Computed values

With DFT-PBE, we obtain for TiSi$_2$ [Fm$\bar{3}$m, no. 225] (remark: doubtful: the cell is unstable against strain in DFT) a C11 of 1.83 GPa, a C12 of 121.8 GPa and a C44 of -34.98 GPa.
Calculations on SiGe [P-6m2] (-1.5% biaxial strain in the (10-10) plane, other dimensions held) with DFT-HSE06 yield a calculated bandgap energy of 0.9 eV. When Si0.5Ge0.5 (alloy, amorphous) is measured, the optical gap is 1.43 eV (film, hydrogenated a-Si,Ge:H, about 50 at.% Ge, magnetron sputtered, Tauc plot).
With PBE+U, we obtain for Ba$_5$V$_2$Cr$_3$O$_{14}$ [P3m1, no. 156] a volume of 15 A^3/atom.
Calculations on cassiterite (SnO$_2$) (uniaxial ε_[001] = +1.6%, ε$_⊥$ = 0) with DFT-HSE06 yield a calculated E$_g$ (direct) of 2.593 eV. As measured, unstrained SnO2 (P42/mnm) has a band gap of 3.6 eV (300 K, optical).
With SevenNet-0+D3(BJ) (machine-learned potential), we obtain for ordered Na$_{0.5}$Li$_{0.5}$S [P3m1, no. 156] a formation energy of -1.0 eV atom⁻¹.
With DFT-PBEsol, we obtain for HfTa$_3$NbC$_5$ [I4mm, no. 107] a formation energy of -0.7 eV atom⁻¹.
Calculations on CuInSnO$_4$ [Pmc2$_1$, no. 26] with DFT-r2SCAN yield a formation energy of -1.5 eV atom⁻¹.
With revPBE, we obtain for Ti2NbRu3 [P4/mmm] a calculated bandgap energy of 0.0 eV.
With rev-vdW-DF2, we obtain for LiFeH$_4$ [Cmmm, no. 65] a density of states within about 0.2 eV of the Fermi energy of 0.444 states/eV per atom, a degree of spin polarisation around E$_F$ of -85.91 % and a largest atomic spin magnetic moment of 1.797 μB.
With PET-OMat-S (machine-learned potential), we obtain for LaYO$_3$ [P3m1, no. 156] (biaxially strained by +1.2% in the (0001) plane) an E$_{strained}$ − E$_{unstrained}$ of 3.261 meV/atom and a mean in-plane stress σ$_∥$ (positive = tensile) of 2.766 GPa.
Calculations on a 2D form of WSSe with DFT (LDA) (remark: doubtful) yield an E$_{vac}$ − E$_{VBM}$ of 5.3 eV.
With DFT-PBEsol, we obtain for CoCu2Sn [P-6m2] (remark: not the ground state) a net magnetization of 0.3 Bohr magnetons per atom.
Calculations on GaSb with r2SCAN+D3(BJ)-ATM+SOC yield a volume of 28 A^3/atom.
Calculations on Cs$_3$KAg$_2$As$_2$ [Pm, no. 6] with PET-OMat-S (machine-learned potential) yield a formation energy of -0.4 eV atom⁻¹.
Calculations on RuRh [C2, no. 5] (biaxially strained by -0.5% in the (010) plane) with DFT-r2SCAN yield a density of states within about 0.2 eV of the Fermi energy of 0.908 states/eV per atom, an E$_{strained}$ − E$_{unstrained}$ of 1.458 meV/atom and a mean in-plane stress σ$_∥$ (positive = tensile) of -3.247 GPa.
With DFT-r2SCAN, we obtain for NaAu$_3$S$_2$ [C2/m, no. 12] a ρ of 8.049 g/cm³, a mean NN distance of 2.412 Å, an a-axis lattice constant of 16.99 Å, a b-axis lattice constant of 4.408 Å, a lattice parameter c of 8.309 Å and an angle between the a and c axes of the conventional cell of 116.0 degrees.
Calculations on Al$_2$ScInN$_4$ [R3m, no. 160] with DFT-PBE yield a calculated E$_g$ (direct) of 2.455 eV.
With DFT-PBEsol, we obtain for cubic Ag2O [Pn-3m] (+1.5% uniaxial strain along [110]) a ρ of 7.410 g/cm³, a mean NN distance of 2.037 Å, a distance from oxygen to the closest atom in its first coordination shell of 2.036 Å, a maximum first-shell O–neighbour separation r$_{max}$ of 2.038 Å and a ⟨ε$_⊥$⟩ of -0.806 %. As measured, unstrained Ag2O (cubic, Pn-3m) has a density of 7.22 g/cm³ (298 K).
With PET-OMat-S (machine-learned potential), we obtain for cubic ReO3 [Pm-3m] (+1.5% biaxial strain in the (110) plane) a lowest zone-center optical phonon frequency (negative if imaginary) of 306.9 1/cm.
Calculations on ordered In<sub>0.25</sub>Ga<sub>0.25</sub>Al<sub>0.5</sub>P [P-4m2] with DFT-PBEsol yield a calculated E$_g$ (direct) of 1.548 eV.
Calculations on BPS$_4$ [I222, no. 23] (biaxially strained by +1.2% in the (001) plane) with r2SCAN+D3(BJ) yield an E$_{strained}$ − E$_{unstrained}$ of 1.588 meV/atom and a mean in-plane stress σ$_∥$ (positive = tensile) of 1.036 GPa.
Calculations on Au$_4$Pb$_2$P$_3$Sb [Cm, no. 8] (+2% axial strain in the [100] direction) with DFT-PBEsol yield a maximum first-shell Au–neighbour separation r$_{max}$ of 2.927 Å and a ⟨ε$_⊥$⟩ of -0.608 %.
With MACE-MPA-0 (machine-learned potential), we obtain for Li$_5$PO [F$\bar{4}$3m, no. 216] a formation energy of -0.7 eV atom⁻¹.
Calculations on Ti$_4$C$_3$N [Pm$\bar{3}$m, no. 221] with RPBE yield a volume of 10 A^3/atom.